## RuFe6 in C2/m, +3% uniaxial strain along [010], other dimensions held
DFT-PBEsol results
net magnetic moment: 2.08 μB per atom

## rhombohedral Ba3MnGaO6 in No. 167
DFT (r2SCAN) results
net magnetic moment: 0.36 μB per atom

## orthorhombic iron oxyfluoride in No. 31, -2.4% biaxial strain parallel to (001)
PBEsol+U results
net magnetic moment: 0.00 μB per atom

## trigonal LiFe2IO6 in No. 162
PBE+U results
net magnetic moment: 0.00 μB per atom

## tetragonal Mn3Pt3Ni2 in No. 99
DFT-PBE results
remark: not the ground state
net magnetic moment: 1.55 μB per atom

## tetragonal ordered CoGe0.5Si0.5 in No. 123
DFT-PBE results
net magnetic moment: 0.25 μB per atom

## Mn2SSe in C222, +3.38% shear strain between [001] and [100]
DFT-PBEsol results
net magnetic moment: 0.00 μB per atom

## orthorhombic MnFeCo3Ni3 in No. 47
r2SCAN+rVV10 results
net magnetic moment: 1.62 μB per atom

## CdCePd in P-62m
LDA (VWN) results
net magnetic moment: 0.19 μB per atom

## Na3TlNi4F12 in Amm2
PBE+U results
net magnetic moment: 0.00 μB per atom

## hexagonal WVS4 in No. 187, in the unit cell of WMoS4
rev-vdW-DF2 results
net magnetic moment: 0.13 μB per atom

## tetragonal NaCrN2 in No. 122
DFT (r2SCAN) results
net magnetic moment: 0.25 μB per atom

## orthorhombic FeCoPdNi in No. 47, uniaxially strained by -1.5% along [010]
BLYP results
net magnetic moment: 1.37 μB per atom
observed: unstrained Fe0.25Co0.25Ni0.25Pd0.25 (alloy, Fm-3m): saturation moment per atom = 1.478 μB (magnetization isotherm at 50 K)

## D03 triiron aluminide
DFT-PBEsol results
net magnetic moment: 1.46 μB per atom
observed: saturation moment per atom = 1.3 μB

## cubic MnCo3 in No. 221
DFT (r2SCAN) results
net magnetic moment: 2.26 μB per atom
observed: Co0.75Mn0.25 (alloy, Fm-3m): saturation moment per atom = 0.5 μB (magnetisation)

## monoclinic Pb4MnS2Te3 in No. 12
DFT-PBE results
net magnetic moment: 0.50 μB per atom

## GdNi5 in P6/mmm, -1.5% uniaxial strain along [11-20]
DFT-PBEsol results
net magnetic moment: 1.37 μB per atom
observed: unstrained GdNi5 (CaCu5 type, P6/mmm): saturation moment per atom = 1.02 μB

## ScTaFe3Pt3 in P-4m2, +2% biaxial strain in the (001) plane
DFT-PBE results
net magnetic moment: 0.71 μB per atom

## TiMn5Sn2 in Amm2, +3% biaxial strain in the (100) plane
RPBE results
remark: doubtful
net magnetic moment: 1.33 μB per atom

## AlCrO3 in R3c
hybrid DFT (HSE06) results
net magnetic moment: 0.60 μB per atom

## tetragonal LaMnBiO in No. 129, external pressure of 4 GPa
DFT (LDA) results
net magnetic moment: 0.00 μB per atom

## trigonal VPtS2Se2 in No. 156, in the unit cell of SnPtS2Se2
DFT (r2SCAN) results
net magnetic moment: 0.18 μB per atom

## tetragonal FeCoGa2 in No. 123, uniaxially strained by -1.2% along [110]
DFT-PBEsol results
net magnetic moment: 0.09 μB per atom

## tetragonal CaCoO2 in No. 123, under uniaxial strain of +2% in the [100] direction, other dimensions fixed
PW91 results
net magnetic moment: 0.50 μB per atom

## CoO in P42/mmc
DFT (r2SCAN) results
net magnetic moment: 0.19 μB per atom

## V2MnFe in P4/mmm
DFT (r2SCAN) results
remark: doubtful
net magnetic moment: 0.19 μB per atom

## hexagonal NbMnFe4 in No. 187
DFT-PBEsol results
net magnetic moment: 1.63 μB per atom

## tetragonal Eu2Cu6P5 in No. 139
PBE+U results
net magnetic moment: 1.07 μB per atom

## cubic Ba2SrIrO6 in No. 225, uniaxially strained by -1% along [001]
DFT-PBEsol results
remark: not the ground state; doubtful
net magnetic moment: 0.00 μB per atom

## tetragonal MnLaYO4 in No. 107
DFT (LDA) results
net magnetic moment: 0.54 μB per atom

## monoclinic Co2SiWO7 in No. 8
DFT-PBE results
net magnetic moment: 0.55 μB per atom

## orthorhombic Na2MnSi2O6 in No. 43
DFT (r2SCAN) results
net magnetic moment: 0.45 μB per atom